vdW-DF-cx run on InGa4As5 [I-4m2] finished: volume = 24 Å³ per atom
PET-OMat-S (machine-learned potential) run on WMoN2 (tungsten molybdenum nitride) [Amm2, no. 38] finished: volume = 10 Å³ per atom
HSE06 hybrid DFT run on strontium thioaluminate [I422, no. 97], biaxial ε_∥ = +0.8%, (110) plane finished: volume = 24 Å³ per atom
SevenNet-l3i5 (machine-learned potential) run on Rb2AgF5 [P4/mmm] finished: volume = 21 Å³ per atom
AM05 run on chalcopyrite-type zinc silicon phosphide, -3% [110] uniaxial strain finished: volume = 18 Å³ per atom
r2SCAN meta-GGA run on Ga5N2As3 [R3m], at 9 GPa finished: volume = 17 Å³ per atom
PET-MAD-S 1.6 (machine-learned potential) run on intermetallic Sr2Ag3Al [Cm, no. 8] finished: volume = 25 Å³ per atom
MACE-MPA-0 (machine-learned potential) run on GeSi5C2 [P3m1, no. 156] finished: volume = 15 Å³ per atom
OFR2 run on intermetallic Zr3Rh2Cu [P4/mmm, no. 123] finished: volume = 17 Å³ per atom
HSE06 hybrid DFT run on LaWO4 (lanthanum tungsten oxide) [Cmmm, no. 65] finished: volume = 14 Å³ per atom
PET-OMat-S (machine-learned potential) run on intermetallic Sc2WMo [P4mm, no. 99] finished: volume = 20 Å³ per atom
r2SCAN meta-GGA run on KZnHgAlS4 [C2, no. 5] finished: volume = 24 Å³ per atom
r2SCAN meta-GGA run on Mg2CdZnSe4 (magnesium cadmium zinc selenide) [Cm, no. 8] finished: volume = 26 Å³ per atom
HSE06 hybrid DFT run on LaScCu2O2Te2 [P4mm, no. 99] finished: volume = 19 Å³ per atom
GGA-PBEsol run on SrPb4S5 (strontium lead sulfide) [Immm, no. 71] finished: volume = 26 Å³ per atom
r²SCAN+rVV10 run on SrClI [Pnma, no. 62] finished: volume = 31 Å³ per atom
SevenNet-l3i5 (machine-learned potential) run on BaAu3Si (barium gold silicide) [I4mm, no. 107] finished: volume = 23 Å³ per atom
HSE06 hybrid DFT run on Fe2AlSi (iron aluminum silicide) [Fm-3m, no. 225] finished: volume = 11 Å³ per atom
vdW-DF3-opt1 run on intermetallic TiV3 [P4/mmm, no. 123] finished: volume = 14 Å³ per atom
MACE-MPA-0 (machine-learned potential) run on WPd2Ag [P4/mmm], -0.75% biaxial strain in the (001) plane finished: volume = 16 Å³ per atom
MACE-MPA-0 (machine-learned potential) run on SrSb2HfO6 [R3, no. 146] finished: volume = 18 Å³ per atom
PET-OMAD-S (machine-learned potential) run on Ta3NbAsBi3 [Cm, no. 8] finished: volume = 21 Å³ per atom
r²SCAN0 run on MgAg2GeS4 [P-42m, no. 111] finished: volume = 22 Å³ per atom
HISS run on intermetallic HfNiRhIn [F-43m, no. 216] finished: volume = 16 Å³ per atom
GGA-PBEsol run on HfNbC2 (hafnium niobium carbide) [R-3m, no. 166], biaxial ε_∥ = +1%, (11-20) plane finished: volume = 12 Å³ per atom
BEEF-vdW run on defect chalcopyrite ZnGa2S4 [I-4] finished: volume = 22 Å³ per atom
r2SCAN meta-GGA run on rutile hafnium oxide, biaxial ε_∥ = +2%, (001) plane finished: volume = 13 Å³ per atom [expt.: unstrained HfO2 (P21/c): volume 11.53 Å³/atom (diffraction)]
CHGNet 0.3.0 (machine-learned potential) run on MgBi2O4 (magnesium bismuth oxide) [C2/m, no. 12] finished: volume = 15 Å³ per atom
HSEsol run on intermetallic LaHg3Al [I4mm, no. 107], biaxial ε_∥ = +0.5%, (001) plane finished: volume = 23 Å³ per atom
OFR2 run on ZrSi2 [Cmcm], -1% biaxial strain in the (001) plane finished: volume = 16 Å³ per atom [expt.: unstrained ZrSi2 (Cmcm): volume 16.79 Å³/atom (diffraction)]
r2SCAN meta-GGA run on Mg2Zn3Se5 [R3m] finished: volume = 24 Å³ per atom
vdW-DF-cx run on RaAg2Cl6 (radium silver chloride) [Immm, no. 71] finished: volume = 26 Å³ per atom